Simulation summary

tetragonal MgCu4P2 (No. 136), -0.8% biaxial strain in the (001) plane | GGA-PBEsol | wavenumber of the lowest-lying optical phonon at the Brillouin zone centre (negative if imaginary): 84.65 cm⁻¹
orthorhombic Ag2TiS3 (No. 36) | SevenNet-0 (machine-learned potential) | wavenumber of the lowest-lying optical phonon at the Brillouin zone centre (negative if imaginary): 15.76 cm⁻¹
monoclinic Nb4AsP3 (No. 5) | r²SCAN | smallest first-neighbour distance of phosphorus: 2.533 Å | longest P–X distance (X = first-shell neighbor): 2.574 Å
monoclinic MgPbSSe (No. 12) | GAM | hole eff. mass (directional harmonic avg.): 0.829 m₀
orthorhombic ZrNbN2 (No. 59) | optB88-vdW | density of states within about 0.2 eV of the Fermi energy: 0.418 states/eV per atom
cubic rhenium trioxide, +1.5% uniaxial strain along [111], other dimensions held | r²SCAN | e-ph resistivity at 300 K (I ∥ ab): 6.591 uOhm cm | c-axis resistivity due to electron-phonon scattering at 300 K: 6.364 uOhm cm | EPC constant λ: 0.243 | 300 K electron mean free path: 21.20 nm [experiment: unstrained ReO3 (Pm-3m): resistivity 9.2 μΩ cm (295 K), resistivity 6.95 μΩ cm (300 K)]
hexagonal TaIrAl (No. 189) | GGA-PBEsol | bulk modulus B: 235 GPa
trigonal Hf2PtS3Se3 (No. 156) | r2SCAN+rVV10 | electron effective mass: 0.46 m₀
orthorhombic Ga2Al2As3P (No. 35) | HSE | calculated band-gap energy: 2.0 eV
tetragonal KCd4Sb3 (No. 123) | MACE-MPA-0 (machine-learned potential) | VRH shear modulus G: 2.68 GPa | Hill-averaged Young's modulus: 7.72 GPa | C11: 39.75 GPa | C12: 11.86 GPa | C13: 15.79 GPa | C33: 26.20 GPa
anti-Ruddlesden–Popper Ca4Bi2O | BLYP | cell volume per atom: 28 Å^3/atom
triclinic InBiTa2O8 (No. 2), -0.8% biaxial strain in the (001) plane | MACE-MPA-0 (machine-learned potential) | cell volume per atom: 13 Å^3/atom